Simulation summary

Al2In2Sb3N (Cmm2); MACE-MPA-0 (machine-learned potential) (remark: doubtful: it relaxed to a cell whose proportions differ from the given one's by over 8%); VRH shear modulus G 15.60 GPa; VRH-averaged elastic modulus E 42.66 GPa; highest Γ-point phonon frequency of the simulation cell 536.6 cm^-1; In4Sb3N–Al4Sb3N mixing energy (P-43m endmembers as reference) -10.27 meV per atom
PdNiGeSi (Pmn21); MACE-MPA-0 (machine-learned potential); VRH shear modulus G 55.33 GPa; VRH-averaged elastic modulus E 146.4 GPa
BiSb3Se3Te3 (Cm); PET-MAD-S 1.6+D3(BJ) (machine-learned potential); VRH shear modulus G 18.17 GPa; VRH-averaged elastic modulus E 45.86 GPa; highest Γ-point phonon frequency of the simulation cell 190.1 cm^-1; Sb4Se3Te3–Bi4Se3Te3 mixing energy (C2/m endmembers as reference) -1.776 meV per atom; isotropic Poisson ratio (VRH) 0.262
SnGe2O6 (C2); PBEsol; VRH shear modulus G 13.60 GPa; VRH-averaged elastic modulus E 35.14 GPa; isotropic Poisson ratio (VRH) 0.292; v_L (polycrystal) 3.197 km/s; polycrystalline shear wave velocity 1.734 km/s; elastic Debye temperature θ_D 235.2 K
indium aluminum oxide InAlO3 (C2/m); LDA; VRH shear modulus G 49.08 GPa; VRH-averaged elastic modulus E 135.0 GPa; highest Γ-point phonon frequency of the simulation cell 794.6 cm^-1
Pd3Pt5Ge4Si4 (Cm); PET-OMAD-S (machine-learned potential); VRH shear modulus G 58.78 GPa; VRH-averaged elastic modulus E 157.4 GPa; highest Γ-point phonon frequency of the simulation cell 389.0 cm^-1; Pd2GeSi–Pt2GeSi mixing energy (Pmn21 endmembers as reference) -13.29 meV per atom
Cd8Zn4SeS7Te4 (P1); PET-MAD-S 1.6 (machine-learned potential); VRH shear modulus G 17.15 GPa; VRH-averaged elastic modulus E 46.44 GPa; highest Γ-point phonon frequency of the simulation cell 302.7 cm^-1; Cd2ZnSe2Te–Cd2ZnS2Te mixing energy (Cm endmembers as reference) -3.264 meV per atom
tellurium (Te) (C2); MACE-MPA-0+D3(BJ) (machine-learned potential) (remark: doubtful: it relaxed to a cell whose proportions differ from the given one's by over 8%); VRH shear modulus G 10.68 GPa; VRH-averaged elastic modulus E 29.77 GPa; elastic constant C11 80.21 GPa; elastic constant C12 29.55 GPa; elastic constant C44 5.46 GPa; isotropic Poisson ratio (VRH) 0.393 [expt.: Te (A8, P3121): shear modulus = 16.7 GPa; Te (P3121): Young's modulus = 41 GPa; Te (hexagonal, P3121): Poisson's ratio = 0.33]
Al2InGaN2As2 (Cmm2); MACE-MPA-0 (machine-learned potential) (remark: doubtful: it relaxed to a cell whose proportions differ from the given one's by over 8%); VRH shear modulus G 27.41 GPa; VRH-averaged elastic modulus E 74.57 GPa; highest Γ-point phonon frequency of the simulation cell 588.3 cm^-1
GeBi2Te4 (R3m); LDA; VRH shear modulus G 26.83 GPa; VRH-averaged elastic modulus E 66.30 GPa; elastic constant C11 84.65 GPa; elastic constant C12 21.71 GPa; elastic constant C13 28.50 GPa; elastic constant C33 54.75 GPa
Zn2SnSiN4 (Pc); PET-OMAD-S+D3(BJ) (machine-learned potential); VRH shear modulus G 83.15 GPa; VRH-averaged elastic modulus E 215.5 GPa; highest Γ-point phonon frequency of the simulation cell 834.5 cm^-1; isotropic Poisson ratio (VRH) 0.296; v_L (polycrystal) 6.909 km/s; polycrystalline shear wave velocity 3.721 km/s
Li16TaNbP8O (R3); MACE-MPA-0 (machine-learned potential); VRH shear modulus G 30.08 GPa; VRH-averaged elastic modulus E 74.92 GPa; highest Γ-point phonon frequency of the simulation cell 428.5 cm^-1; Li16Ta2P8O–Li16Nb2P8O mixing energy (R-3 endmembers as reference) 0.002 meV per atom; isotropic Poisson ratio (VRH) 0.245; v_L (polycrystal) 5.974 km/s
Ti2Nb3N5 (P-6m2); PET-MAD-S 1.6 (machine-learned potential); VRH shear modulus G 184.5 GPa; VRH-averaged elastic modulus E 441.5 GPa; elastic constant C11 484.6 GPa; elastic constant C12 105.7 GPa; elastic constant C13 91.71 GPa; elastic constant C33 646.9 GPa
Co-Pt-Ni compound Co3Pt2Ni3 (Pmmm); MACE-MPA-0 (machine-learned potential); VRH shear modulus G 110.7 GPa; VRH-averaged elastic modulus E 283.2 GPa; isotropic Poisson ratio (VRH) 0.280
ordered Sn0.1875Si0.125Ge0.6875 (Pm); SevenNet-l3i5 (machine-learned potential); VRH shear modulus G 23.00 GPa; VRH-averaged elastic modulus E 60.98 GPa; highest Γ-point phonon frequency of the simulation cell 333.9 cm^-1; Sn5Ge11–Si5Ge11 mixing energy (Pm endmembers as reference) 17.06 meV per atom; isotropic Poisson ratio (VRH) 0.326; Vickers hardness H_V from an empirical formula 3.472 GPa
ferroelectric lithium niobate; AM05; VRH shear modulus G 62.96 GPa; VRH-averaged elastic modulus E 157.4 GPa; elastic constant C11 189.9 GPa; elastic constant C12 49.09 GPa; elastic constant C13 62.63 GPa; elastic constant C33 220.3 GPa [expt.: shear modulus = 68 GPa, Young's modulus = 170 GPa, C11 = 201.25 GPa (single crystal, constant electric field, Brillouin scattering), C12 = 53 GPa (single crystal, constant field), C13 = 75 GPa (single crystal), C33 = 245 GPa (trigonal, single crystal, 298 K)]
Sn2GeSiO8 (P2/m); r2SCAN; VRH shear modulus G 127.6 GPa; VRH-averaged elastic modulus E 325.9 GPa; isotropic Poisson ratio (VRH) 0.277; v_L (polycrystal) 8.112 km/s; polycrystalline shear wave velocity 4.505 km/s; elastic Debye temperature θ_D 687.5 K
NaCuCl2 (P3m1); PET-OMat-S+D3(BJ) (machine-learned potential); VRH shear modulus G 4.87 GPa; VRH-averaged elastic modulus E 13.94 GPa; elastic constant C11 43.40 GPa; elastic constant C12 32.36 GPa; elastic constant C13 23.68 GPa; elastic constant C33 61.74 GPa
Pt-Au-Cu compound Pt3Au2Cu (C2/m); MACE-MPA-0 (machine-learned potential); VRH shear modulus G 46.88 GPa; VRH-averaged elastic modulus E 130.2 GPa
Ge3Si2C (Imm2); PET-MAD-S 1.6 (machine-learned potential); VRH shear modulus G 66.27 GPa; VRH-averaged elastic modulus E 162.3 GPa
galena (lead sulfide) (Fm-3m); rSCAN; VRH shear modulus G 33.06 GPa; VRH-averaged elastic modulus E 83.84 GPa; elastic constant C11 143.1 GPa; elastic constant C12 18.78 GPa; elastic constant C44 21.05 GPa; isotropic Poisson ratio (VRH) 0.268 [expt.: shear modulus = 31.9 GPa (galena, 298 K, Voigt-Reuss-Hill average), Young's modulus = 84 GPa (cubic, polycrystal, 293 K), C11 = 126 GPa (cubic, single crystal, 298 K), C12 = 29.8 GPa (cubic), C44 = 23 GPa (300 K), Poisson's ratio = 0.28 (rock salt, ultrasonic sound velocity)]
TiSn3S4TeSe3 (Cm); PET-OMAD-S (machine-learned potential); VRH shear modulus G 20.18 GPa; VRH-averaged elastic modulus E 51.18 GPa; highest Γ-point phonon frequency of the simulation cell 315.6 cm^-1; TiSn3S4Te4–TiSn3S4Se4 mixing energy (C2/m endmembers as reference) -0.395 meV per atom; isotropic Poisson ratio (VRH) 0.268; v_L (polycrystal) 3.539 km/s
beryllium lanthanum scandium oxide Be2LaScO5 (Cc); SevenNet-l3i5 (machine-learned potential); VRH shear modulus G 52.14 GPa; VRH-averaged elastic modulus E 131.9 GPa; highest Γ-point phonon frequency of the simulation cell 861.8 cm^-1; isotropic Poisson ratio (VRH) 0.265; v_L (polycrystal) 5.980 km/s; polycrystalline shear wave velocity 3.383 km/s
beta-Al2TiO5 (Cmcm); rigid-ion Morse (force field) (remark: doubtful: it relaxed to a cell whose proportions differ from the given one's by over 8%); VRH shear modulus G 86.96 GPa; VRH-averaged elastic modulus E 225.6 GPa; isotropic Poisson ratio (VRH) 0.297; v_L (polycrystal) 9.035 km/s; polycrystalline shear wave velocity 4.854 km/s; elastic Debye temperature θ_D 743.4 K [expt.: Young's modulus = 17 GPa (ceramic), Poisson's ratio = 0.2]